DFT results

[LDA] CFC-12 (No. 43), at 1.5 GPa: computed energy gap = 5.36 eV
[HSE06+D3(BJ)] GaS (R-3m), -1.5% uniaxial strain along [0001], other dimensions held: computed energy gap = 2.30 eV; vs experiment: GaS (3-layer polytype, R-3m): band gap = 2.55 eV (film, room-temperature photoluminescence)
[GGA-PBEsol] As1 B4 P1 Sb2 (No. 38): computed energy gap = 0.59 eV
[PBEsol+DMFT] Co1 Fe5 (No. 65), fixed Fe5Ir cell: computed energy gap = 0.00 eV
[MN15] Ca2BiBr (R-3m), -1% uniaxial strain along [0001]: computed energy gap = 1.81 eV
[LDA] Rh2CuNi3 (Cmmm): computed energy gap = 0.00 eV
[LDA] Cd1 Fr1 I3 (No. 221): computed energy gap = 0.00 eV
[HISS] HfPd2Al (P63/mmc): computed energy gap = 0.00 eV; vs experiment: HfPd2Al (L2_1, Fm-3m): band gap = 0 eV (a metal, no gap)